1. MoSi2-type Hf2Cu in I4/mmm: SCAN E<sub>f</sub> -0.18 eV atom⁻¹
2. NdPt<sub>2</sub> in Fd-3m: PBE+D3 E<sub>f</sub> -1.03 eV atom⁻¹ [expt.: formation enthalpy -293.8 kJ/mol (powder, direct synthesis calorimetry)]